According to DFT (LDA), Zr₂Hf₂CoIrSi₄ (C222) (keeping the Zr₂Ta₂CoIrSi₄ lattice) has a density of states within about 0.2 eV of the Fermi energy of 0.742 states/eV per atom, a spin polarization near the Fermi level of -0.61 % and a maximum spin magnetic moment on a single atom of 0.268 μB. At the hybrid DFT (HSE06) level, Ga2Al2P3Sb (Cm) shows a crystal density of 3.781 g/cm^3, a mean nearest-neighbour distance of 2.397 Å, a unit-cell parameter a of 13.22 Å, a unit cell dimension b of 3.984 Å, a c-axis length of 6.910 Å and a β angle of the conventional unit cell of 99.96 deg. According to DFT-PBEsol, AgBSe₂ (Cc) (under 4 GPa pressure) has a volume per atom of 18.5 Å³ per atom. According to PET-MAD-S 1.6 (machine-learned potential), Ba₂Cu₃Al (Cm) has an E_f of -0.07 eV/atom. At the PET-OMAD-S (machine-learned potential) level, Cd4Pt2InAl (P-6m2) shows a lowest optical phonon frequency at Γ (imaginary shown as negative) of 50.49 1/cm. At the hybrid DFT (HSE06) level, B₇P₂As₃Sb₂ (R3m) shows a calculated bandgap energy of 0.98 eV. According to hybrid DFT (HSE06), GaAl2P2Sb (P3m1) has a calculated lowest direct bandgap of 1.306 eV. At the DFT (LDA) level, Pt₂CuAl (Cmmm) shows a volume per atom of 13.4 Å³ per atom. According to DFT-PBEsol, ordered Cd₀.₅Mg₀.₅S (Pmn2₁) has a lowest optical phonon frequency at Γ (imaginary shown as negative) of 49.73 1/cm, a relative permittivity εr (electronic contribution, averaged over directions) of 5.058 and a zero-frequency electronic refractive index (directional average) of 2.249. According to rVV10, ordered SnS₀.₅Se₀.₅Te (P3m1) (+2% isotropic strain within the (0001) plane) (remark: doubtful: it relaxed to a cell whose proportions differ from the given one's by over 8%) has a density of states within about 0.2 eV of the Fermi energy of 0.437 states/eV per atom, an E_strain of 3.915 meV per atom and an average in-plane stress (tensile positive) of 1.105 GPa. According to PET-OMat-S (machine-learned potential), B₇N₆Sb (R3m) (remark: doubtful: the cell is unstable against strain in DFT) has an elastic stiffness c44 of 75.79 GPa, a VRH Poisson's ratio of 0.235, a polycrystalline longitudinal sound velocity of 10.27 km s⁻¹, a polycrystalline transverse sound velocity of 6.045 km s⁻¹ and a θD^el of 1017 K. According to PET-OMat-S (machine-learned potential), CaMgLa₂ (Pmm2) has a lowest optical phonon frequency at Γ (imaginary shown as negative) of 48.12 1/cm. At the DFT (r2SCAN) level, Al₃P₂Sb (I4̄m2) (-2% isotropic strain within the (001) plane) shows an E_strain of 7.224 meV per atom and an average in-plane stress (tensile positive) of -2.548 GPa. In experiments on unstrained SrCl2 (Fm-3m), the volume is 28.23 Å³/atom (diffraction). At the HSE06+D3 level, fluorite-type SrCl₂ (Fm3̄m) (-2.4% [110] uniaxial strain) shows a volume per atom of 28.1 Å³ per atom. According to DFT-PBEsol, Cd2YBiO6 (R3) has an E_f of -1.68 eV/atom. In experiments on Ag2S0.5Se0.5 (aguilarite, P21/c), the density is 7.586 g/cm³ (specific gravity of mineral). At the hybrid DFT (HSE06) level, ordered Ag₂S₀.₅Se₀.₅ (P4mm) shows a unit-cell parameter a of 5.966 Å, a c-axis length of 4.343 Å, a crystal density of 5.827 g/cm^3 and a mean nearest-neighbour distance of 2.450 Å. According to rVV10, WMo2O8 (P-3m1) has a density of states within about 0.4 eV of the Fermi energy of 0.294 states/eV per atom. According to DFT (r2SCAN), Hf₂Pd₃Ag (P4mm) (+1% [001] uniaxial strain) has a volume per atom of 17.3 Å³ per atom. According to DFT (r2SCAN), Sc₃ZnAl₂ (P4/mmm) (-3% isotropic strain within the (110) plane) has a density of states within about 0.2 eV of the Fermi energy of 0.503 states/eV per atom, an E_strain of 22.69 meV per atom and an average in-plane stress (tensile positive) of -6.778 GPa. According to DFT-PBEsol, ordered In₀.₂₅Al₀.₂₅Ga₀.₅Sb₀.₇₅As₀.₂₅ (Pm) has a volume per atom of 28.7 Å³ per atom. According to HSE12s, Mg₅Y (Cmmm) (under +3.6% shear between [001] and [100]) (remark: without LO-TO splitting) has a highest-frequency Γ mode without LO–TO splitting of 238 1/cm. According to DFT (r2SCAN), SrPtSb (P-6m2) has a density of states within about 0.2 eV of the Fermi energy of 0.476 states/eV per atom, a mean Fermi speed of 6.429 10⁵ m/s, a direction-averaged Drude plasma frequency of 4.766 eV, an intraband plasma energy for polarisation parallel to the basal plane of 5.453 eV, an intraband plasma energy for polarisation parallel to the c axis of 2.944 eV and an orientationally averaged ρλ figure of merit of 16.45 10⁻¹⁶ Ω m². According to DFT (r2SCAN), MgLuNi2P2 (P-3m1) has a volume per atom of 15.2 Å³ per atom. According to DFT (r2SCAN), In₃Te₂S₂ (C2/m) has a density of states within about 0.4 eV of the Fermi energy of 0.225 states/eV per atom, a VRH shear modulus G of 21.82 GPa, an E_Hill of 56.24 GPa, a maximum zone-centre vibrational frequency of the computational cell of 226.1 1/cm, a VRH Poisson's ratio of 0.289 and a polycrystalline longitudinal sound velocity of 3.533 km s⁻¹.